crystal  symmetry  system  observed  method  V/N [Å³ per atom]
tungsten titanium nitride WTi3N4  Pmm2  -  -  PBEsol  9.6
CoNi3  R-3m  -  -  EAM (force field)  11.0
lithium copper silicide LiCu2Si  Fm-3m  at 20 GPa  LiCu2Si (Fm-3m) at ambient pressure: volume = 12.04 Å³/atom (diffraction)  PBEsol  10.1
K2Na2STe  P4mm  -  -  PBEsol  29.7
InGa3AsSb3  Cm  at 6 GPa  -  HISS+SOC  21.2
H2GaCl5  P1  -  -  HSE06+D3(BJ)  23.5
Mg4AlGa3As4O4  P1  -  -  PBEsol  16.7
orthorhombic osmium diboride  -  -1% biaxial strain in the (001) plane  unstrained OsB2 (Pmmn): volume = 9.18 Å³/atom (diffraction)  rMS-RPBEl  9.0
strontium nickel silicide SrNiSi  P4/nmm  -  -  HISS  24.0
intermetallic TiRuNiAl  F-43m  -  -  PBEsol  13.1
Ca2NiPtGa  Imm2  at 6 GPa  -  HSE06  19.0
titanium cobalt germanide TiCoGe  P6_3/mmc  -  -  PBEsol  13.0
barium lanthanum oxide Ba3La4O9  R3  -  -  r2SCAN  19.8
yttrium scandium tin nitride Y2Sc2Sn2N  I4/mmm  -  -  r2SCAN  22.3
orthorhombic LaYO3  Pnma  -  -  PET-MAD-S 1.6 (machine-learned potential)  15.3
intermetallic Zr2AuAg  Pmm2  -  -  r2SCAN  19.6
intermetallic Nb2V3Al  R-3m  -1.2% biaxial strain in the (11-20) plane  -  PBEsol  14.7
CB4Cl6O  R3m  -  volume = 22.69 Å³/atom (292 K, diffraction)  rVV10  20.8
SrCaCuAl  Cm  -  -  HSE06  32.3
intermetallic Ba2Au  P-3m1  -  -  r²SCAN+SOC  50.4
intermetallic TiNb2  Cmmm  -  -  r2SCAN  17.7
titanium silver germanide Ti6AgGe  P-6m2  -  -  r²SCAN+SOC  16.4
Ag2CdVS2Te2  Fmm2  -  -  PET-OMat-S (machine-learned potential)  27.4
Ba4Sr2ZrO8  I4/mmm  -  -  SevenNet-0 (machine-learned potential)  20.3
manganese platinum germanide Mn2PtGe  P4/mmm  -  -  PBEsol  13.1
Cu3Ge (copper germanide)  Pm-3m  -  -  HSE06  12.8
In2Al2As3Sb  R3m  -  -  r2SCAN  27.1
Sc2RuMg  P4/mmm  at 1.5 GPa  -  PBEsol  19.3
CaAu2In  Fm-3m  -  -  PET-OMAD-S (machine-learned potential)  20.5
intermetallic Y2RuPtZn  Imm2  -  -  PBEsol  19.6
intermetallic Ba2SrIn  P4/mmm  -  -  HISS+SOC  50.9
MgGa2SiN4  I-42m  -  -  r2SCAN  10.9